First-principles data

We ran DFT (r2SCAN) on the (11-20) surface of hexagonal-diamond Ge in P63/mmc (6.0 Å film, hydrogen-capped) and found that its electron affinity (EA) is 2.8 eV.
We ran HSE06@PBE on a LuAgSe$_2$(0 0 1) slab in No. 19 (20.1 Å film) and found that its electron affinity (EA) is 4.1 eV.
When a rutile germania(0 0 1) slab (7.2 Å film) is calculated with DFT (LDA), the electron affinity (EA) is 6.4 eV.
We ran DFT (LDA) on a sheet of 1T-SnSe2 in P-3m1 (3 layers) and found that its electron affinity (EA) is 5.6 eV. In experiments on SnSe2 (P-3m1), the electron affinity is 5.18 eV (n-type).
When a 2D form of rhombohedral tungsten disulfide (1 layer) is calculated with vdW-DF, the electron affinity (EA) is 4.2 eV.
We ran WC on a Mg$_4$ZnO$_5$(1 0 0) slab in No. 12 (17.2 Å film) and found that its electron affinity (EA) is 3.8 eV.
We ran DFT-PBEsol on the (010) surface of Ti2N2O in Cmc21 (9.0 Å film) and found that its electron affinity (EA) is 2.7 eV.
When a sheet of BiSb3Te6 is calculated with PBE+D3, the electron affinity (EA) is 4.0 eV.
When a (10$\bar{1}$0)-oriented slab of ZnS (zinc sulphide) (about 10 Å thick, with Se for the outermost S) is calculated with DFT-PBEsol, the electron affinity (EA) is 3.7 eV.
We ran DFT-PBE on a Mg$_4$SeTe$_3$(0 1 0) slab in No. 8 (6.8 Å film) and found that its electron affinity (EA) is 3.2 eV.
We ran DFT (r2SCAN) on the (10-11) surface of ilmenite-type MgGeO3 in R-3 (8.2 Å film) and found that its electron affinity (EA) is 3.3 eV.
We ran DFT-PBE on a 2D form of WSSe in No. 164 (1 layer) (remark: doubtful) and found that its electron affinity (EA) is 3.1 eV.
When a (110)-oriented slab of ThSiO$_4$ (thorium silicate) (about 13 Å thick) is calculated with hybrid DFT (HSE06), the electron affinity (EA) is 2.2 eV.
We ran DFT-PBEsol on a Cd$_5$MgS$_5$Se(10$\bar{1}$0) slab in No. 157 (12.4 Å film) and found that its electron affinity (EA) is 4.3 eV.
When a 2D form of HfSSe in No. 8 (2 layers) is calculated with r2SCAN+D3(BJ) (remark: doubtful), the electron affinity (EA) is 5.0 eV.
When the (11-20) surface of InBP2 in R3m (3.6 Å film) is calculated with DFT (LDA), the electron affinity (EA) is 4.4 eV.
We ran WC on a Ba$_2$ScTaS$_6$(11$\bar{2}$0) slab in No. 148 (14.1 Å film) and found that its electron affinity (EA) is 5.0 eV.
When a 2D form of Sb$_2$S$_3$ (antimony sulfide) in No. 12 (2 layers) is calculated with PBE+D3(BJ), the electron affinity (EA) is 4.8 eV.
We ran DFT (LDA) on a ferroelectric orthorhombic hafnia(1 0 0) slab (10.5 Å film) and found that its electron affinity (EA) is 3.3 eV. As measured, HfO2 (phase not stated) has an electron affinity of 2.5 eV.
We ran DFT (r2SCAN) on a 2D form of In$_2$SeS (remark: doubtful) and found that its electron affinity (EA) is 4.4 eV.
We ran RPBE+D3(BJ) on a ZB indium phosphide(1 1 0) slab (12.6 Å film) and found that its electron affinity (EA) is 4.2 eV. Experiment gives it an electron affinity of 4.4 eV ((110) face, derived from the photoelectric threshold).
We ran HSE06@PBE on the (001) surface of stishovite (SiO2) in P42/mnm (5.4 Å film) and found that its electron affinity (EA) is 3.1 eV. Measurements on SiO2 (amorphous) find an electron affinity of 0.9 eV (300 K, approximate).
We ran HSEsol on a 2D form of MoO$_3$ (molybdenum(VI) oxide) and found that its electron affinity (EA) is 6.5 eV.
When a 2D form of HfZr$_2$TiS$_8$ in No. 38 (1 layer) is calculated with PBE+D3(BJ), the electron affinity (EA) is 5.6 eV.